Calculated properties

SnHfO$_4$ (space group No. 166)
functional: RPBE+U
volume: 11.3 Å³/atom

TaLi$_2$SbO$_6$ (space group No. 146), +2.4% equibiaxial strain in (11-20)
functional: SevenNet-0 (machine-learned potential)
volume: 11.1 Å³/atom

WO$_3$ (space group No. 221), -0.8% equibiaxial strain in (110)
functional: PBE+rVV10L
volume: 13.9 Å³/atom
measured: unstrained WO3 (P21/c): volume 13.24 Å³/atom (diffraction)

Ta3NbC2 (space group Pm)
functional: GGA-PBEsol
volume: 13.7 Å³/atom